Simulation summary

PBEsol run on zinc-blende niobium nitride (remark: without LO-TO splitting) finished: maximum zone-center phonon frequency (no LO-TO splitting) = 440 cm⁻¹
PBEsol run on Fe6 Ni1 Pt1 [No. 123], -0.5% uniaxial strain parallel to [100] finished: volume = 11.8 Å³/atom
HSE06@PBE run on As3 Ga3 H2, nanosheet, same cell size and shape as Ga3P3H2 (remark: doubtful) finished: valence band maximum below the vacuum level = 3.56 eV
PBEsol run on Al3 As1 Bi2 Ga3 Sb3 [No. 8], P = 6 GPa finished: hole conductivity effective mass (directional harmonic mean) = 0.110 m0
MACE-MPA-0 (machine-learned potential) run on Li2TaNbO6 [R-3], -1% biaxial strain in the (10-10) plane finished: elastic strain energy = 2.080 meV/atom, average in-plane normal stress (+ tensile, − compressive) = -3.041 GPa
PBEsol run on HZO [No. 14] finished: theoretical density = 7.336 g/cm3, mean distance to the closest neighbouring atom = 2.085 Å, unit-cell parameter a = 5.816 Å, lattice parameter b = 4.838 Å, lattice parameter c = 5.815 Å, conventional unit cell angle β = 112.6 °
PET-OMat-S (machine-learned potential) run on vanadium nitride [No. 194], -0.5% (0001) biaxial strain finished: volume = 8.5 Å³/atom [lab value: unstrained VN (Fm-3m): volume = 8.82 Å³/atom (293 K, diffraction)]
PBE run on YGaAl4N6 [P3m1] finished: enthalpy of formation = -1.14 eV per atom
CHGNet 0.3.0 (machine-learned potential) run on Ge4 Hf1 Si4 Ti2 Zr1 [No. 5], +2.4% uniaxial strain parallel to [100] finished: volume = 16.6 Å³/atom
PBE0@PBE run on Bi2 Ge1 Te4, nanosheet, +2% uniaxial strain along the shortest lattice vector, other dimensions fixed (remark: doubtful) finished: valence band maximum below the vacuum level = 5.24 eV
PBE+U run on Ga2 In2 Mn2 O9 [No. 55] finished: enthalpy of formation = -1.89 eV per atom
PBE run on Co3 Ir3 Mo1 Ta1 [No. 38], -0.75% (010) biaxial strain finished: calculated band gap E_g = 0.00 eV